Calculations on hexagonal CaSrO2 (No. 187) with PBEsol yield an a-axis lattice constant of 3.412 Å, a c lattice constant of 5.984 Å, a mass density of 4.395 g/cm3, a mean nearest-neighbour (NN) spacing of 2.454 Å and a minimum interatomic distance of 2.434 Å. As measured, CoAs2 (P21/c) has a = 5.911, b = 5.868, c = 5.959 Å (powder, on the paper's own axes) and a density of 7.2 g/cm³. Calculations on monoclinic cobalt diarsenide (No. 14) with PBEsol yield an a-axis lattice constant of 5.859 Å, a cell length b of 5.815 Å, a c lattice constant of 5.918 Å, a mass density of 7.658 g/cm3, a mean nearest-neighbour (NN) spacing of 2.314 Å and an angle β between the conventional lattice vectors a and c of 116.1 deg. Calculations on Zn substituting for Ga (site 2 of 2) in Sc3InGa2N6 (Cm) (1 in 4) with PBEsol yield an a-axis lattice constant of 16.09 Å, a cell length b of 3.157 Å, a c lattice constant of 5.443 Å, a mean dopant-site bond length (CN = 6) of 2.216 Å and a volumetric strain based on volume per atom of 0.491 %. With LDA, we obtain for orthorhombic Sn3CuAu2 (No. 36) an a-axis lattice constant of 4.197 Å, a cell length b of 22.18 Å and a c lattice constant of 5.314 Å. Calculations on Pb substituting for Al (site 4 of 4) in Al4Ga3P5As2 (R3m) (25% Pb) with PBEsol yield an a-axis lattice constant of 3.937 Å, a c lattice constant of 69.79 Å, a mean dopant-site bond length (CN = 4) of 2.707 Å and a volumetric strain based on volume per atom of 6.155 %. In experiments on Al (Fm-3m), a = 4.049 Å (fcc, powder XRD) and the density is 2.7 g/cm³ (cast). Calculations on cubic aluminum (No. 225) with PBE yield an a-axis lattice constant of 4.042 Å, a mass density of 2.714 g/cm3, a mean nearest-neighbour (NN) spacing of 2.858 Å and a minimum interatomic distance of 2.858 Å. Calculations on monoclinic Zn4MgSe3Te2 (No. 8) with r2SCAN yield an a-axis lattice constant of 13.83 Å, a cell length b of 4.181 Å, a c lattice constant of 10.24 Å and an angle β between the conventional lattice vectors a and c of 119.6 deg. Calculations on the P_Si defect (site 6 of 14) in monoclinic GeSi7 (No. 6) (3.57% P) with PBEsol yield an a-axis lattice constant of 7.718 Å, a cell length b of 3.872 Å, a c lattice constant of 10.86 Å, a mean dopant-site bond length (CN = 4) of 2.343 Å and a volumetric strain based on volume per atom of -0.808 %. Calculations on trigonal NbSiC2 (No. 156) with r2SCAN yield an a-axis lattice constant of 3.222 Å and a c lattice constant of 10.93 Å. With PBEsol, we obtain for HfTiGe2Si2 (F222) an a-axis lattice constant of 4.990 Å, a cell length b of 8.542 Å, a c lattice constant of 8.831 Å, a mass density of 7.549 g/cm3, a mean nearest-neighbour (NN) spacing of 2.624 Å and a minimum interatomic distance of 2.614 Å. Calculations on the Zn_Mg defect in cubic In3Mg (No. 221) (1 in 8) with PBE yield an a-axis lattice constant of 4.657 Å, a mean dopant-site bond length (CN = 12) of 3.265 Å and a volumetric strain based on volume per atom of -0.246 %. With PBEsol, we obtain for tetragonal InHg2 (No. 139) an a-axis lattice constant of 3.671 Å, a c lattice constant of 10.72 Å, a mass density of 11.86 g/cm3, a mean nearest-neighbour (NN) spacing of 3.141 Å and a minimum interatomic distance of 3.131 Å. Calculations on tetragonal potassium iron(II) fluoride (No. 140) with PBEsol yield an a-axis lattice constant of 5.776 Å and a c lattice constant of 8.168 Å. Calculations on tetragonal In2NiCo (No. 123) with LDA yield an a-axis lattice constant of 3.041 Å, a c lattice constant of 6.184 Å, a mass density of 10.09 g/cm3, a mean nearest-neighbour (NN) spacing of 2.645 Å and a minimum interatomic distance of 2.642 Å. Calculations on hexagonal WSiC2 (No. 186) with LDA yield an a-axis lattice constant of 3.068 Å and a c lattice constant of 11.11 Å. Calculations on Sb substituting for Co in Cu2CoSnS4 (I-42m) (1 in 4) with r2SCAN yield an a-axis lattice constant of 5.457 Å, a c lattice constant of 10.83 Å, a mean dopant-site bond length (CN = 4) of 2.649 Å and a volumetric strain based on volume per atom of 4.164 %.